Calculated properties

formula	space group	case	method	remark	result	experiment
Ni6Cu5Al	Immm	-	r²SCAN	-	lattice constant a 3.581 Å; lattice constant b 6.884 Å; lattice constant c 10.70 Å	-
TaW4MoN6	P3m1	neutral N vacancy (site 3 of 6), 48-atom cell, from the pure elements	PBEsol	-	defect formation energy 1.47 eV	-
Zr4C2NO	Cmmm	-	PBEsol	-	bulk modulus 241 GPa	-
(11-20)-oriented LiRaFeF6 surface	P312	10.6 Å film	EV93	-	largest spin moment on one atom 4.196 μB	-
NaMnSi2O6	C2/c	-	PBEsol	-	volume 10.6 Å³/atom	volume = 10.60 Å³/atom (diffraction)
Li3BiO4	I-43m	-	AM05	-	mean electron mass 0.45 m_e	-
(100)-oriented Fe2Zr2CSi2 surface	C2/m	7.9 Å film	r²SCAN	doubtful: it includes the strain energy of another functional's geometry	surface energy 2.48 J/m2	-
(100)-oriented CsAlCl4 surface	Pnma	11.6 Å film	HSE06	-	surface energy 0.07 J/m2	-